Simulation summary

AsAt3 (space group R-3, #148) (P = 1.5 GPa) was studied in DFT (LDA) (remark: without LO-TO splitting), where its highest Γ-point phonon frequency equals 190 cm^-1. Ni2Pt2Mo (space group C2/m, #12) was studied in DFT-PBEsol, where its heat of formation equals -0.24 eV per atom. NbRh3 (space group Pm-3m) was studied in MS1, where its atomic volume equals 14.3 Å3/atom. In the lab, it shows a volume of 14.34 Å³/atom (diffraction). Al2CuAgO4 (space group P-6m2, #187) (ε_biax = -3.6% in the (0001) plane, all other strains zero) was studied in DFT-PBEsol (remark: without LO-TO splitting), where its highest Γ-point phonon frequency equals 868 cm^-1. Within DFT-PBEsol, BaSi4O9 (space group C2, #5) is found to have a min. optical phonon freq. at Γ (imag. as negative) of 39.50 cm^-1, an average high-frequency dielectric constant of 3.153 and a direction-averaged n(0) of 1.776. Within DFT (r2SCAN), TaZrC (space group P31m) (on the lattice of TaNbC) is found to have a mean nearest-neighbour (NN) spacing of 2.165 Å and an average distance from the Zr site to its 3 nearest neighbors of 2.242 Å. InNiRuSc (space group F-43m, #216) was studied in DFT (LDA), where its min. optical phonon freq. at Γ (imag. as negative) equals 171.8 cm^-1. ordered Ta1.5Nb0.5Co (space group Fmm2, #42) was studied in DFT-PBEsol, where its K0 equals 234 GPa. Within mBEEF, V2CIn (space group P63/mmc) is found to have a computed Eg of 0.00 eV. Within LAK, SrCaN4 (space group C2) (+1% uniaxial strain along [010]) is found to have an average DOS within approximately ±0.2 eV of the Fermi level of 0.438 states/eV per atom. Within vdW-DF-C09, Ga3La (space group Pmmn, #59) is found to have an average DOS within approximately ±0.2 eV of the Fermi level of 0.275 states/eV per atom. Within hybrid DFT (HSE06), TiW2SiC4 (space group P3m1, #156) (ε_biax = +2% in the (0001) plane, all other strains zero) is found to have a computed Eg of 0.00 eV. Within DFT (LDA), Zr2S2SeTe (space group P3m1) is found to have an atomic volume of 23.3 Å3/atom. Within DFT (LDA), AgMgBa (space group P-6m2, #187) is found to have a computed Eg of 0.00 eV. Within PET-OMAD-S (machine-learned potential), InAgSe2 (space group R-3m, #166) (uniaxial strain ε = +0.75% along [1-100]) is found to have an E_strained − E_unstrained of 0.235 meV/atom and a uniaxial stress σ (positive in tension) of 0.476 GPa. Within DFT (r2SCAN), ZnMg6Si (space group Pm-3, #200) is found to have a mass density of 2.526 g/cc, a mean nearest-neighbour (NN) spacing of 2.777 Å, a unit cell dimension a of 5.399 Å and an average distance from the Si site to its 12 nearest neighbors of 3.019 Å. Within r²SCAN+SOC, WAlSe4 (space group Cmmm) is found to have a heat of formation of -0.37 eV per atom. BiIn2RbI6 (space group R3, #146) was studied in PET-MAD-S 1.6 (machine-learned potential), where its single-crystal elastic constant C44 equals 5.31 GPa, its Poisson's ratio νH in the Hill approximation equals 0.398, its longitudinal wave velocity of the polycrystalline aggregate equals 1.708 km/s, its isotropic aggregate VS equals 0.702 km/s and its Debye temperature from elastic constants equals 65.08 K. CuBa4LiC2O10 (space group I-42m, #121) (uniaxial strain ε = -0.75% along [100]) was studied in DFT (r2SCAN), where its computed min. direct gap equals 1.950 eV. In2Sc2YN5 (space group C2/m, #12) was studied in PET-OMAD-S (machine-learned potential), where its Hill-averaged shear modulus GH equals 103.1 GPa, its Young's modulus (Voigt–Reuss–Hill average) equals 259.5 GPa, its Poisson's ratio νH in the Hill approximation equals 0.259, its longitudinal wave velocity of the polycrystalline aggregate equals 7.011 km/s, its isotropic aggregate VS equals 3.999 km/s and its Debye temperature from elastic constants equals 572.8 K. Within PET-OMAD-S+D3(BJ) (machine-learned potential), ordered Na3AlAs0.5P1.5 (space group Cm, #8) is found to have a heat of formation of -0.51 eV per atom. Within DFT (r2SCAN), Cs2RbWCl6 (space group Fm-3m) is found to have an atomic volume of 32.8 Å3/atom. AlGa2B2As5 (space group R3m, #160) was studied in r²SCAN+rVV10+SOC, where its computed min. direct gap equals 0.316 eV. Within DFT (r2SCAN), ZnPd4La (space group Cmmm, #65) (ε_biax = -4.5% in the (100) plane, all other strains zero) is found to have a min. optical phonon freq. at Γ (imag. as negative) of 49.64 cm^-1. Within PBEsol+DMFT, ordered CoNiAs0.25P0.75 (space group I4mm, #107) (P = 10 GPa) is found to have a long-time d-shell moment in the paramagnet (maximum over sites) of 0.073 μ_B, a maximum equal-time d-shell moment of 1.349 μ_B and a quasiparticle mass enhancement of 1.306. AlCuPt (space group Ama2, #40) was studied in GAM (remark: doubtful: it relaxed to a cell whose proportions differ from the given one's by over 8%), where its average DOS within approximately ±0.2 eV of the Fermi level equals 0.365 states/eV per atom. Within DFT-PBEsol, LiRhS2 (space group P-3m1) (remark: doubtful) is found to have an average high-frequency dielectric constant of 14.75 and a direction-averaged n(0) of 3.841. Within DFT (r2SCAN), Cu3Hf (space group Pm-3m, #221) (at the lattice parameters of VCu3) is found to have an average DOS within approximately ±0.2 eV of the Fermi level of 0.944 states/eV per atom and an average Fermi velocity of 3.428 10⁵ m/s. SrLi4Sb2 (space group R-3m, #166) ([1-100], [0001] shear strain component = +1.5%) was studied in DFT (r2SCAN), where its E_strained − E_unstrained equals 0.341 meV/atom and its shear component of the stress tensor equals 0.312 GPa. Al4Ir5Mo (space group P4/mmm, #123) was studied in DFT-PBEsol, where its average DOS within approximately ±0.2 eV of the Fermi level equals 0.316 states/eV per atom, its Hill-averaged shear modulus GH equals 135.0 GPa, its Young's modulus (Voigt–Reuss–Hill average) equals 345.8 GPa, its single-crystal elastic constant C11 equals 474.5 GPa, its single-crystal elastic constant C12 equals 131.1 GPa and its single-crystal elastic constant C13 equals 211.2 GPa. ordered Al0.5Ga0.5 (space group P-6m2, #187) was studied in WC, where its bulk resistivity × MFP, c direction equals 4.165 10⁻¹⁶ Ω m². Cu2Sc2Sr3O5Te2 (space group I4/mmm, #139) was studied in DFT-PBEsol, where its me* equals 0.34 m_e.